Simulation summary

A phosphorus-on-oxygen substitution (PO) in AgBO<sub>2</sub> in No. 122 (1 of 16 replaced) was studied in MACE-MPA-0 (machine-learned potential), where its substitution energy equals 2.29 eV.
SnAuPd<sub>6</sub> in No. 187 was studied in mBEEF, where its D(E) averaged from about 0.4 eV below to about 0.4 eV above E<sub>F</sub> equals 0.921 states/eV per atom.
A neutral vacant cobalt site (VCo) in CoNbP in No. 157 (periodic cell with 27 atoms) was studied in HSEsol, where its D(E) averaged from about 0.4 eV below to about 0.4 eV above E<sub>F</sub> equals 0.492 states/eV per atom.
Within HSE06, Ru3Co2Ni2 in Cm is found to have a magnetic moment of 1.30 μB/atom.
A free-standing 2D crystal of AsP in No. 11 (1-layer) was studied in r2SCAN+D3(BJ), where its E<sub>f</sub> equals 0.15 eV/atom.
Within PBEsol, Co<sub>7</sub>Ti<sub>6</sub> in No. 166 is found to have a D(E) averaged from about 0.4 eV below to about 0.4 eV above E<sub>F</sub> of 1.339 states/eV per atom, a spin polarisation near the Fermi level of -7.06 %, a modulus of rigidity (Hill average) of 83.89 GPa, a polycrystalline Young's modulus (Hill) of 220.0 GPa, a c<sub>11</sub> of 333.6 GPa and a c<sub>12</sub> of 121.6 GPa.
Cu<sub>4</sub>Au<sub>2</sub>Pt<sub>3</sub> in No. 12 was studied in PBEsol, where its E<sub>f</sub> equals -0.08 eV/atom.
Within PBEsol, HfO<sub>2</sub> in No. 12 is found to have a mean atomic volume of 14.2 A^3/atom. Experiment gives HfO2 (P21/c) a volume of 11.53 Å³/atom (diffraction).
Within PBEsol, a slab model of the (11-20) surface of ZnAgPdBa (≈9 Å thick, Ag → Mg substitution at the outermost Ag sites) is found to have a mean nearest-neighbour distance of 2.710 Å, a vertical distance between the top and bottom atoms of 7.163 Å and a distance from a substituent to the closest unsubstituted atom of the slab of 2.688 Å.
Within EV93, La2Ga2Te2SeS in Pm is found to have a harmonic average of the effective mass of holes over crystal directions of 0.367 m_0.
A copper-on-zinc substitution (CuZn) in MnZnCa<sub>3</sub>O<sub>6</sub> in No. 167 (1 of 4 replaced) was studied in r2SCAN (remark: not the ground state; doubtful), where its total spin moment per cell equals 11 μ_B and its largest atomic spin magnetic moment equals 2.609 μ_B.
ZrCdF<sub>6</sub> in No. 225 was studied in HSE06, where its mean atomic volume equals 19.1 A^3/atom.
The (110) surface of Pt2Ni3Al5 in P4/mmm (8.3 Å film) was studied in HISS, where its D(E) averaged from about 0.2 eV below to about 0.2 eV above E<sub>F</sub> equals 0.285 states/eV per atom.
Br substituting for Te (4-fold site) in Cr4VTe8 in P-3m1 (1 in 16) was studied in PBEsol, where its D(E) averaged from about 0.4 eV below to about 0.4 eV above E<sub>F</sub> equals 0.567 states/eV per atom, its spin polarisation near the Fermi level equals 64.91 %, its total spin moment per cell equals 26.4 μ_B and its largest atomic spin magnetic moment equals 3.078 μ_B.
Within HSE06, Zr3PdPtNiAl3 in P-6 is found to have a D(E) averaged from about 0.4 eV below to about 0.4 eV above E<sub>F</sub> of 0.284 states/eV per atom.
As substituting for Si in CaRh2GaSi in I4mm (1 in 5) was studied in PET-OMAD-S (machine-learned potential), where its substitution energy equals 0.31 eV.